{"formula": "monoclinic magnesium tungsten oxide", "case": "gap: HSE06, wavelength: 589, thickness: 500", "xc": "r²SCAN", "calculated Kane energy parameter of the lowest vertical band-to-band transition [eV]": 1.17}
{"formula": "wurtzite CdTe", "sg": "P63mc", "xc": "HSE06", "calculated E_g [eV]": 1.6, "experiment": "CdTe (P63mc): band gap 1.47 eV (film, UV-Vis absorption)"}
{"formula": "rutile germanium oxide", "sg": "P4₂/mnm, No. 136", "xc": "r²SCAN", "DOS effective mass of electrons m_de [mₑ]": 0.27, "hole density-of-states effective mass [mₑ]": 1.37, "smallest splitting between the lowest and next conduction bands near the conduction band minimum [eV]": 4.07, "lightest principal electron mass [mₑ]": 0.23, "effective electron mass m_n* in the direction of largest mass [mₑ]": 0.30, "energy separation between the CBM and the opposite-spin conduction band edge [eV]": 0.00}
{"formula": "Bi3W2SbO12", "sg": "P1", "case": "temperature: 900, doping: 19", "xc": "scattering in proportion to the density of states in r2SCAN with spin-orbit coupling", "S (n_e = 10¹⁹ cm⁻³, T = 900 K, τ⁻¹ ∝ DOS) [μV K⁻¹]": -435, "p-type Seebeck coefficient S (10¹⁹ cm⁻³, 900 K, DOS-proportional scattering) [μV K⁻¹]": 520}